First-principles data

With PBE0-1/3+SOC, we obtain for Bi4 Hf1 Pt4 Ti2 [I-42m, #121] (same cell size and shape as HfTi$_{2}$Pt$_{4}$Sb$_{4}$) a calculated lowest direct band-gap energy E$_{dir}$ of 2.595 eV.
With LDA, we obtain for Al1 B1 P2 [P-4m2, #115] (at 8 GPa) a calculated lowest direct band-gap energy E$_{dir}$ of 0.414 eV.
Calculations on ordered Cs$_{0.5}$K$_{0.5}$HS [Pm, #6] with HISS yield a calculated lowest direct band-gap energy E$_{dir}$ of 4.605 eV.
With WC, we obtain for 2H-YCuO$_{2}$ [P6$_{3}$/mmc, #194] (+1.2% shear deformation between [11-20] and [1-100]) a calculated lowest direct band-gap energy E$_{dir}$ of 2.712 eV.
With LAK, we obtain for Al1 Sb1 Te1 Zn1 [R3m, #160] (+2% [1-100] uniaxial strain, lateral dimensions fixed) a calculated lowest direct band-gap energy E$_{dir}$ of 1.719 eV.
With r²SCAN, we obtain for Lu1 Na1 S1 Se1 [R-3m, #166] a calculated lowest direct band-gap energy E$_{dir}$ of 3.163 eV.
Calculations on Hg5 Mg1 S2 Te4 [P3m1, #156] with r2SCANh (remark: doubtful: the k-mesh, or the interpolation on it, may be too coarse) yield a calculated lowest direct band-gap energy E$_{dir}$ of 0.226 eV.
With HISS+SOC, we obtain for Cu2 Hg1 S1 Se3 Ti1 [Cm, #8] (+4.5% shear deformation between [001] and [010]) a calculated lowest direct band-gap energy E$_{dir}$ of 1.720 eV, a strain energy E$_{s}$ of 2.957 meV per atom and a shear stress τ of 0.935 GPa.
Calculations on monoclinic gallium oxide (at 15 GPa) with HSE06 yield a calculated lowest direct band-gap energy E$_{dir}$ of 4.748 eV. In experiments on Ga2O3 (β, C2/m) at ambient pressure, the smallest direct gap is 4.9 eV (ARPES).
With mTASK, we obtain for Al3 Bi3 Ga2 P2 [R3m, #160] (same cell size and shape as Ga$_{2}$Al$_{3}$P$_{2}$Sb$_{3}$) a calculated lowest direct band-gap energy E$_{dir}$ of 0.969 eV.
With HSE06, we obtain for Sr$_{2}$NH (strontium nitride hydride) [P-3m1, #164] a calculated lowest direct band-gap energy E$_{dir}$ of 2.729 eV.
Calculations on GaNbO$_{4}$ (gallium niobate) [C2/m, #12] ((001)-plane biaxial strain: -0.75%) with HSE06 yield a calculated lowest direct band-gap energy E$_{dir}$ of 5.457 eV.
With r2SCAN0, we obtain for LiScTe2 [P-3m1] a calculated lowest direct band-gap energy E$_{dir}$ of 3.016 eV.
With PBEsol, we obtain for ordered NaAuSe$_{1.5}$S$_{0.5}$ [Amm2, #38] a calculated lowest direct band-gap energy E$_{dir}$ of 0.753 eV.
Calculations on orthorhombic silver sulfate [Fddd, #70] with GW (G0W0@r2SCAN) yield a calculated lowest direct band-gap energy E$_{dir}$ of 3.462 eV.
Calculations on Mg2PbSiP4 [I-4] (on the lattice of Mg2PbSiAs4) with HSE06 yield a calculated lowest direct band-gap energy E$_{dir}$ of 1.507 eV.
Calculations on orthorhombic magnesium silicon nitride [Pna2$_{1}$, #33] ((100)-plane biaxial strain: +2.25%, cell clamped out of plane) with HISS yield a calculated lowest direct band-gap energy E$_{dir}$ of 6.451 eV. In experiments on MgSiN2 (Pna21), the smallest direct gap is 6.35 eV (film, optical transmittance).
With PBEsol+SOC, we obtain for Lu1 O4 Y1 [Cm, #8] a calculated lowest direct band-gap energy E$_{dir}$ of 3.684 eV.
With HSE06, we obtain for Sr2CaS3 [P-3m1] a calculated lowest direct band-gap energy E$_{dir}$ of 4.065 eV.
With HSE06, we obtain for BN (boron nitride) [R3m, #160] a calculated lowest direct band-gap energy E$_{dir}$ of 8.987 eV. In the lab, BN (hexagonal (layered), P63/mmc) shows a smallest direct gap of 6.42 eV (film, 300 K, photocurrent excitation spectroscopy).
With GW (G0W0@PBE), we obtain for MgCd2S3 [P3m1] (+3.6% biaxial strain in the (0001) plane) a calculated lowest direct band-gap energy E$_{dir}$ of 2.288 eV.
Calculations on O3 Sr2 Zn1 [Imm2, #44] (same cell size and shape as Sr$_{2}$CdO$_{3}$) with HSE06 yield a calculated lowest direct band-gap energy E$_{dir}$ of 3.236 eV.
With WC, we obtain for Al2 As2 Cs2 S1 [C2/m, #12] (at 8 GPa) a calculated lowest direct band-gap energy E$_{dir}$ of 1.535 eV.
Calculations on KCdCl2Br [P4/mmm] with HSE06 yield a calculated lowest direct band-gap energy E$_{dir}$ of 3.353 eV and a direction-averaged hole mass m$_{h}$ (harmonic mean) of 0.544 m₀.
With PBEsol, we obtain for K1 Li1 Se1 [P-6m2, #187] a calculated lowest direct band-gap energy E$_{dir}$ of 2.259 eV.
With sX-LDA, we obtain for ordered CdI$_{1.5}$Cl$_{1.5}$ [C2, #5] a calculated lowest direct band-gap energy E$_{dir}$ of 3.132 eV.
Calculations on ordered In$_{0.5}$Al$_{0.5}$P$_{0.75}$As$_{0.25}$ [R3m, #160] (+2% [0001] uniaxial strain, lateral dimensions fixed) with DD-RSH-CAM yield a calculated lowest direct band-gap energy E$_{dir}$ of 1.535 eV.
With M06-SX, we obtain for Pb2ZnO2Br2 [C2/m] (on the lattice of Pb2ZnO2I2) a calculated lowest direct band-gap energy E$_{dir}$ of 3.776 eV.
With HSE06, we obtain for Nb1 O5 V1 [Ama2, #40] a calculated lowest direct band-gap energy E$_{dir}$ of 3.491 eV.
Calculations on As1 B1 N4 Si1 [R3, #146] with DD-RSH-CAM yield a calculated lowest direct band-gap energy E$_{dir}$ of 6.925 eV.
With LDA, we obtain for HfZrS4 [P2/m] a calculated lowest direct band-gap energy E$_{dir}$ of 0.927 eV.
With HISS, we obtain for Mg1 Pb4 S5 [R-3m, #166] a calculated lowest direct band-gap energy E$_{dir}$ of 1.238 eV.